Simulation summary

| compound | space group | system | theory | remark | result | measured |
|---|---|---|---|---|---|---|
| InO8Si2V | I-4m2 | neutral silicon-site vacancy (v_Si) (site 1 of 2), 36-atom cell, μi = μi(pure element) | GGA-PBE | - | E_f 10.8 eV | - |
| BrCl2CsSr | P4mm | - | rev-vdW-DF2 | - | Debye temperature from elastic wave velocities 167.6 K | - |
| Fe2NiPt | Pmmm | - | GGA-PBEsol | - | atomic volume 12 Å³ per atom | - |
| CdO2Zn | P4/mmm | (110) facet, 4.5 Å thick film | MACE-MPA-0 (machine-learned potential) | - | surface energy 0.4 J m⁻² | - |
| zinc-blende aluminium nitride | - | - | RPBE | - | atomic volume 11 Å³ per atom | AlN (P63mc): volume = 10.43 Å³/atom (diffraction) |
| lithium aluminium oxide (LiAlO2) | P4_12_12 | (001) facet, 9.4 Å thick film | GGA-PBEsol | - | ionization potential 6.4 eV | - |
| cadmium dichloride (CdCl2) | - | two-dimensional (2D) nanosheet | HSE06 hybrid DFT | - | E_vac − E_CBM 3.7 eV | - |
| boron nitride (BN) | P-6m2 | substitutional sulfur on the nitrogen site (S_N) (site 1 of 2), 1 in every 18 substituted | rev-vdW-DF2 | - | M_tot per cell 0.999 Bohr magnetons; largest atomic spin magnetic moment 0.092 Bohr magnetons | - |
| Bi3Sr4 | I-43d | substitutional indium on the bismuth site (In_Bi), 16.7% In-doped | GGA-PBE | - | density of states within about 0.4 eV of the Fermi energy 0.534 states/eV per atom | - |
| MgSe2Zn | R-3m | neutral zinc-site vacancy (V_Zn), 28 atoms per supercell | DFT-LDA | - | M_tot per cell 0.002 Bohr magnetons; largest atomic spin magnetic moment 0.000 Bohr magnetons | - |
| orthorhombic nickel monogermanide | Pnma | (100) facet, 10.6 Å thick film | r2SCAN meta-GGA | - | density of states within about 0.2 eV of the Fermi energy 0.410 states/eV per atom | - |
| PtSSe5Sn2 | - | two-dimensional (2D) nanosheet | GGA-PBEsol | - | a-axis length 3.741 Å; b-axis lattice constant 19.31 Å; thickness t measured between outermost atomic centres 3.226 Å | - |
| GePdTi | P31m | neutral germanium-site vacancy (V_Ge) (next to 3 Pd and 6 Ti), 27 atoms per supercell | GGA-PBEsol | - | density of states within about 0.4 eV of the Fermi energy 0.697 states/eV per atom | - |
| alpha-stannous selenide | Pnma | two-dimensional (2D) nanosheet, 1L nanosheet | DFT-LDA | doubtful | cleavage energy 0.4 J m⁻² | - |
| rutile hafnium(IV) oxide | P4_2/mnm | (001) facet, 4.8 Å thick film | DFT-LDA | doubtful: it includes the strain energy of another functional's geometry | surface energy 2.8 J m⁻² | - |
| AuGeLa | P6_3mc | (11-20) facet, 6.7 Å thick film | WC | doubtful: it includes the strain energy of another functional's geometry | surface energy 1.4 J m⁻² | - |